How well do first-principles methods describe Na2Ca3Si3O10 (C2/c)?

### Volume
| source | value | notes |
|---|---|---|
| PBE0 | 13.24 Å³/atom | calculated |
| r2SCAN | 13.12 Å³/atom | calculated |
| expt. | 13.76 Å³/atom | diffraction |